{"compound": "SrP2", "space_group": "P2_1/c, No. 14", "method": "HSE06", "calculated electronic band gap [eV]": 1.4, "expt.": "band gap = 1.3 eV (UV-vis spectroscopy)"}
{"compound": "HoFeC2", "space_group": "Amm2, No. 38", "method": "PBEsol", "remark": "4f levels left out", "calculated electronic band gap [eV]": 0.0}
{"compound": "sodium indium tungstate (NaInW2O8)", "space_group": "P2/c, No. 13", "method": "HSE06", "calculated electronic band gap [eV]": 4.8}
{"compound": "AgAlGeSe4", "space_group": "I-4, No. 82", "method": "r2SCAN", "calculated electronic band gap [eV]": 1.8, "expt.": "AgAlGeSe4 (phase not stated): optical gap = 2.02 eV (298 K)"}
{"compound": "LiNb13O33", "space_group": "C2/m, No. 12", "method": "r²SCANh", "calculated electronic band gap [eV]": 3.1}
{"compound": "BaCa2RhO5", "space_group": "Immm, No. 71", "method": "r2SCAN", "calculated electronic band gap [eV]": 0.3}
{"compound": "ZnTe", "space_group": "F-43m", "method": "DD-RSH-CAM with spin-orbit coupling", "calculated electronic band gap [eV]": 2.5, "expt.": "band gap = 2.39 eV (2 K)"}
{"compound": "orthorhombic tantalum(V) nitride", "method": "DD-RSH-CAM with spin-orbit coupling", "calculated electronic band gap [eV]": 2.4}